Simulation summary

KMgP (P4/nmm, No. 129) by r²SCAN+rVV10 => bulk modulus 35 GPa
YAl₃O₆ (C2/c, No. 15) by DFT-r2SCAN => computed band gap 5.2 eV
Mg4ZnSe5 (R3m), (11-23) surface by r²SCAN+rVV10 => surface energy 0.7 J/m²
LiCuO (I4/mmm) by DFT-r2SCAN => energy of formation -1.3 eV per atom [measured: formation enthalpy = -391.1 kJ/mol (powder, 298 K, HCl solution calorimetry at room temperature)]
Ba₂FeUO₆ (Fm3̄m, No. 225) by DFT-HSE06 => computed least direct gap 3.95 eV
C₁₈H₅BO₂NSClF₁₀ (P1̄, No. 2) by HSE06+D3 => energy of formation -0.6 eV per atom
wurtz-stannite Li₂CdSiS₄ by DFT-r2SCAN => volume 21 Å³ per atom
DyNiAl2 (Cmcm) by DFT-r2SCAN => bulk modulus 99 GPa
KNi₂S₂(102) surface (I4/mmm, No. 139) by DFT-r2SCAN => surface energy 0.4 J/m²
LiAgO (I4/mmm) by DFT-r2SCAN => energy of formation -1.1 eV per atom
LaZnSn (P6₃/mmc, No. 194) by DFT-r2SCAN => density 6.80 g/cm³, energy above competing phases -90 meV/atom, cohesive energy 3.66 eV/atom, states at Fermi level 0.15 per eV per atom
Ga4SnSb2Te (I-42m) by r²SCAN+rVV10 => net moment 0.0 μB per atom
K₂Hg₃F₈ (C2/m, No. 12) by G0W0 for the filled bands (from r²SCAN, with r²SCAN's spin-orbit coupling) => computed band gap by G0W0 5.20 eV, computed excess of G0W0's gap over the width of the top valence bands 4.29 eV, width of the top group of valence bands by G0W0 0.91 eV, computed excess of G0W0's gap over the outer core band's depth -6.89 eV, depth of the outer core band under the valence top by G0W0 12.10 eV, empty range above the outer core band 6.23 eV
Fe₃Pt₄Ag (P4/mmm, No. 123) by DFT-r2SCAN => largest atomic moment 3.33 μB, magnetisation 1.11 T, size of the spin polarisation at Fermi level 52 %, lead of parallel spins over the best other order 5 meV per magnetic atom
NiTiTeO₆ (R3, No. 146) by r²SCAN+U (remark: the magnetic order is undecided) => net moment 0.0 μB per atom
BaNi₈As₄ (I4/m, No. 87) by DFT-r2SCAN => volume 15 Å³ per atom